DFT results

A thin (110)-oriented layer of CaPtZn3 (thickness ≈ 10 Å, indexed as {112} in the underlying tetragonal cell, La substituted for the outermost Ca) was studied in EV93, where its calculated band gap equals 0.00 eV.
Within MACE-MPA-0 (machine-learned potential), Ba2SrIrO6 [C2/m] is found to have an enthalpy of formation of -2.20 eV per atom.
Within HSEsol, the (010) face of CdSnAsSb [Cc] (9.0 Å thick) is found to have a calculated Eg (direct) of 1.252 eV.
The (010) face of CoPt2Ni3 [Cm] (3.9 Å thick) was studied in MACE-MPA-0 (machine-learned potential), where its specific surface energy equals 2.06 J/m2.
Within PBEsol, B-site Al (AlB) (next to 3 N) in B5N4As [Imm2] (on 1 of 25 sublattice sites) is found to have a substitution energy of 1.41 eV.
Within HSE06, the (11-20) face of CaCdPH [P63mc] (6.3 Å thick) is found to have a calculated Eg (direct) of 2.143 eV.
Cs2AgIrCl6 [Fm-3m] was studied in PBEsol, where its elastic stiffness coefficient c44 equals 14.19 GPa, its νH equals 0.334, its polycrystalline longitudinal sound velocity equals 3.292 km s⁻¹, its transverse sound velocity vt of the polycrystalline aggregate equals 1.645 km s⁻¹ and its ΘD (elastic) equals 186.9 K.
Within r2SCAN, a neutral Al-on-Au antisite in Au2AgAl [P4/mmm] (32-atom cell) is found to have an average nearest-neighbor outward relaxation at the defect site of -0.028 Å and a maximum host-atom displacement Δr_max of 0.151 Å.
Within PET-OMat-S+D3(BJ) (machine-learned potential), Ca3MgF8 [Immm] is found to have a volume per atom of 14.8 A^3/atom.
The (010) face of AgAlS2 [Pna21] (15.7 Å thick) was studied in HSE06, where its calculated band gap equals 3.23 eV. As measured, bulk AgAlS2 (I-42d) has a band gap of 3.13 eV (single crystal, room-temperature gap).
Within optPBE-vdW, the (110) surface of V3C [Cmcm] (8.4 Å film) (remark: doubtful: it includes the strain energy of another functional's geometry) is found to have a specific surface energy of 3.30 J/m2.
The (11-20) face of NiCuSb2 [P-3m1] (14.2 Å thick) was studied in r2SCAN, where its workfunction equals 4.65 eV.
Be-site Sn (SnBe) in zinc-blende BeS [F-43m] (on 1 of 27 sublattice sites) was studied in rev-vdW-DF2 (remark: doubtful: it includes the strain energy of another functional's geometry), where its substitution energy equals 4.91 eV.
Within HSE06, fergusonite GdNbO4 is found to have a calculated largest Eg near the Fermi energy of 5.181 eV, a calculated ε(lowest unoccupied) − ε(highest occupied) of 5.181 eV and a maximum site-projected spin moment of 6.946 μ_B. Experimentally, GdNbO4 (C2/c) has a band gap of 4.93 eV (monoclinic fergusonite, powder, UV-vis diffuse reflectance).
Within HSE06, ordered Zn4Al0.5Ga0.5 [C2/m] (remark: doubtful: it relaxed to a cell whose proportions differ from the given one's by over 8%) is found to have a volume per atom of 15.6 A^3/atom.
Within HSE06, the (11-20) surface of CaZnSi [P63/mmc] (4.2 Å film) is found to have a calculated Eg (direct) of 0.575 eV.
The (001) face of Li2SnF6 [P42/mnm] (13.8 Å thick) was studied in r2SCAN, where its ionization potential (IP) equals 9.15 eV.
S substituting for Br (site 2 of 2) in Fr5AuBr4 [Fmmm] (1 in 12) was studied in r2SCAN+D4 (remark: doubtful: it includes the strain energy of another functional's geometry), where its substitution energy equals 3.12 eV.
Within AM05, a thin (0001)-oriented layer of Pd3Cu (approximately 9 Å thick) is found to have a mean density of states in a window of roughly ±0.2 eV centred on EF of 1.221 states/eV per atom.
Within HSE06, the (010) surface of CsInBr3 [P-1] (7.5 Å film) is found to have an ionization potential (IP) of 6.28 eV.
Within rVV10+SOC, NbVB [I4/mmm] is found to have a bulk modulus K of 232 GPa.
Within PBEsol, Ti4Co [I4/m] is found to have a volume per atom of 14.8 A^3/atom.
Cu-site Hg (HgCu) (site 2 of 3) in Ag3Cu3P2S8 [P1] (on 1 of 6 sublattice sites) was studied in r2SCAN, where its net spin magnetisation per cell equals 0.974 μ_B and its maximum site-projected spin moment equals 0.213 μ_B.
The (11-20) face of ordered In0.5Ga0.5P0.5Sb0.5 [P3m1] (6.3 Å thick) was studied in r2SCAN, where its ionization potential (IP) equals 5.07 eV.